DFT results

Task: estimate the rSCAN result for the (100) surface plane of monoclinic Mg₅Se₂Te₃ (space group C2/m, monoclinic) (film thickness 18.3 Å).
Answer: ionization energy 5.41 eV

Experiment gives TiO2 (anatase, I41/amd) an ionisation energy of 7.3 eV (valence band maximum relative to vacuum).
Q: What does LDA give for the (010) surface of brookite TiO2 (space group Pbca) (9.3 Å film)?
A: The ionization energy is 8.22 eV.

Q: What does HSEsol give for a sheet of WMoSe3Te (space group Pmn21) (1 layer) (remark: doubtful)?
A: The ionization energy is 5.74 eV.

Task: estimate the r²SCAN+rVV10 result for the (010) surface plane of monoclinic AlGa₃N₃P (space group Cm, monoclinic) (film thickness 5.0 Å).
Answer: ionization energy 5.55 eV

Q: What does PBE+D3(BJ) give for a two-dimensional structure of rhombohedral BiYTe₃ (space group R3m, rhombohedral) (1-layer slab) (remark: doubtful)?
A: The ionization energy is 6.01 eV.

Task: estimate the PBE result for the (11-20) surface plane of trigonal Mg₂SSe (space group P3m1, trigonal) (film thickness 4.1 Å).
Answer: ionization energy 6.47 eV

Experiment gives the (110) surface of InP (F-43m) an ionisation energy of 5.69 eV ((110) face, photoelectric threshold).
Q: What does PBE+D3(BJ) give for the (110) surface plane of zinc-blende indium phosphide (film thickness 8.4 Å)?
A: The ionization energy is 5.24 eV.

Task: estimate the LDA result for the (001) surface plane of B1 quicklime (film thickness 14.2 Å).
Answer: ionization energy 4.39 eV

Task: estimate the PBEsol result for the (001) surface of PbF2 (space group P212121) (8.0 Å film).
Answer: ionization energy 6.47 eV

Q: What does PBEsol give for the (100) surface plane of monoclinic Zn₂Mg₃O₅ (space group C2/m, monoclinic) (film thickness 8.7 Å)?
A: The ionization energy is 4.18 eV.

Task: estimate the HSE06 result for a sheet of Hf4SeS3Te4 (remark: doubtful).
Answer: ionization energy 4.90 eV

Measurements on AlN (P63mc) find an ionisation energy of 9.5 eV (air-exposed epitaxial film, unchanged after sputter and anneal, synchrotron ARUPS).
Q: What does PBE give for the (11-20) surface plane of wurtzite aluminum nitride (space group P6₃mc, hexagonal) (film thickness 7.8 Å)?
A: The ionization energy is 5.65 eV.

Task: estimate the rSCAN result for the (010) surface plane of monoclinic GaAlAs₂ (space group Cm, monoclinic) (film thickness 4.0 Å).
Answer: ionization energy 5.93 eV

Task: estimate the vdW-DF-cx result for a sheet of GeAsSe.
Answer: ionization energy 5.69 eV

As measured, MoTe2 (P63/mmc) has an ionisation energy of 4.9 eV ((0001) face, photoemission).
Q: What does LDA give for a sheet of 2H-MoTe2 (space group P63/mmc) (2 layers)?
A: The ionization energy is 5.07 eV.

Q: What does LDA give for a two-dimensional structure of trigonal CrPCl (space group P3m1, trigonal) (1-layer slab) (remark: doubtful)?
A: The ionization energy is 6.06 eV.

Task: estimate the PBE result for a two-dimensional structure of monoclinic TeCrO₆ (space group Pm, monoclinic) (1-layer slab) (remark: doubtful).
Answer: ionization energy 7.92 eV

In the lab, SiO2 (amorphous) shows an ionisation energy of 9.4 eV.
Task: estimate the PBEsol result for the (001) surface plane of α-cristobalite silica (space group P4₃2₁2, tetragonal) (film thickness 7.0 Å).
Answer: ionization energy 8.11 eV

Q: What does PBEsol give for the (11-20) surface plane of trigonal ZnMgSe₂ (space group P3m1, trigonal) (film thickness 8.2 Å)?
A: The ionization energy is 6.05 eV.

Q: What does PBE0@PBE give for a two-dimensional structure of monoclinic Sn₃GeS₈ (space group P2/m, monoclinic) (2 monolayers)?
A: The ionization energy is 7.55 eV.

Experiment gives GaP (F-43m) an ionisation energy of 6.01 eV.
Task: estimate the revPBE result for the (11-20) surface plane of 2H-gallium phosphide (film thickness 7.8 Å).
Answer: ionization energy 5.52 eV

Q: What does HSE06@PBE give for the (11-20) surface plane of trigonal GaBN₂ (space group P3m1, trigonal) (film thickness 7.2 Å)?
A: The ionization energy is 6.06 eV.

Q: What does PW91 give for the (100) surface plane of monoclinic Cu₅In₃O₄ (space group P2, monoclinic) (film thickness 4.5 Å)?
A: The ionization energy is 4.32 eV.

In experiments on GaTe (C2/m), the ionisation energy is 4.95 eV.
Q: What does rev-vdW-DF2 give for a two-dimensional structure of epsilon-gallium telluride (3 monolayers)?
A: The ionization energy is 4.99 eV.

Task: estimate the PBE result for the (110) surface plane of tetragonal sodium lanthanum oxide (space group I4₁/amd, tetragonal) (film thickness 5.1 Å).
Answer: ionization energy 3.04 eV

Task: estimate the LDA result for the (100) surface plane of orthorhombic Si₅C₂Ge₃ (space group Imm2, orthorhombic) (film thickness 3.5 Å).
Answer: ionization energy 5.16 eV

Q: What does PBE+U give for the (100) surface plane of tetragonal hafnium titanate (space group I-4m2, tetragonal) (film thickness 5.9 Å)?
A: The ionization energy is 6.43 eV.

In experiments on SnO (P4/nmm), the ionisation energy is 4.65 eV (film, p-type, measured in air, photoelectron spectroscopy in air).
Q: What does PBE+D3(BJ) give for a two-dimensional structure of alpha-tin monoxide (space group P4/nmm, tetragonal) (1-layer slab)?
A: The ionization energy is 5.40 eV.

Q: What does PBE+D3 give for a thin (110)-oriented layer of gallium arsenide (slab thickness of about 10 Å)?
A: The ionization energy is 4.96 eV.

Q: What does revPBE give for the (100) surface of GaAl2As3 (space group I-4m2) (8.1 Å film)?
A: The ionization energy is 5.04 eV.

Task: estimate the MS2 result for a two-dimensional structure of Ga₈TeSe₃S₄ (remark: doubtful).
Answer: ionization energy 6.04 eV

When AlAs (F-43m) is measured, the ionisation energy is 6 eV.
Task: estimate the HSE06 result for the (110) surface plane of zinc-blende aluminum arsenide (space group F-43m, cubic) (film thickness 12.0 Å).
Answer: ionization energy 5.82 eV